Calculated properties

According to B3LYP, chalcopyrite LiGaTe2 (I-42d, #122) has a computed E_g (direct) of 2.61 eV. As measured, it has a band gap of 2.41 eV (chalcopyrite, single crystal, 298 K). At the revPBE+D3 level, RbAuCl4 (C2/c, #15) shows a volume of 29.5 A^3/atom. Experiment gives it a volume of 29.33 Å³/atom (diffraction). At the LDA level, inverse spinel CuFe2O4 (Imma, #74) shows an E_form of -1.24 eV/atom. Experiment gives CuFe2O4 (phase not stated) a formation enthalpy of -231.35 kcal/mol, or -1.4332 eV/atom (298 K). According to optB86b-vdW, half-Heusler ZrCoSb (F-43m) has an elastic constant C33 of 279 GPa, an elastic constant C44 of 68.6 GPa and an elastic constant C66 of 68.6 GPa. At the vdW-DF2 level, chalcopyrite CdGeAs2 shows a unit cell dimension a of 6.249 angstrom and a lattice parameter c of 11.859 angstrom. Measurements on CdGeAs2 (I-42d) find a = 5.943 Å. According to PBEsol, Reuss's bound at 300 K, on the crystal relaxed again in that, Fe2P (P-62m) has a bulk modulus B of 205 GPa. Experiment gives Fe2P (P-62m) a bulk modulus of 165 GPa (powder). At the optB86b-vdW level, delafossite AgInO2 (R-3m, #166) shows a volume of 14.9 A^3/atom. In experiments on it, the volume is 14.63 Å³/atom (diffraction). At the BLYP level, BaAl4Se7 (Pc, #7) shows a volume of 29.6 A^3/atom. In the lab, it shows a volume of 25.32 Å³/atom (93 K, diffraction). At the HSEsol level, A15 V3Ga (Pm-3n) shows a volume of 14.0 A^3/atom. At the PBEsol level, NbBr5 (P-1) shows an E_form of -0.86 eV/atom. Experimentally, NbBr5 (phase not stated) has a formation enthalpy of -133 kcal/mol (298 K). According to r2SCAN+D3, hambergite (Be2(BO3)(OH)) has a unit cell dimension a of 4.419 angstrom, a b-axis length of 9.685 angstrom and a lattice parameter c of 12.060 angstrom. Experiment gives it a = 4.43, b = 9.776, c = 12.194 Å (diffraction, on the paper's own axes). According to PBE, V2GeC (P6_3/mmc, #194) has an elastic constant C33 of 282 GPa, an elastic constant C44 of 140 GPa and an elastic constant C66 of 87.9 GPa. At the RPA level, rock-salt MgS (at the r²SCAN equilibrium geometry) shows a crystal cohesive energy of 3.81 eV/atom. When it is measured, the cohesive energy is 739 kJ/mol (heats of formation). At the HSE06 level, Tl2Hg3Se4 (C2/c, #15) shows a computed E_g (direct) of 2.33 eV. Experimentally, it has an optical gap of 1.57 eV (at an unstated temperature). According to BEEF-vdW, covellite CuS (P6_3/mmc, #194) (remark: the same as without the splitting, since it is a metal in BEEF-vdW) has a maximum Gamma-point phonon wavenumber with the LO-TO correction of 431 cm⁻¹. At the BEEF-vdW level, rhombohedral NiS shows an E_form of -0.32 eV/atom. When it is measured, the formation enthalpy is -84.868 kJ/mol (millerite, 298.15 K).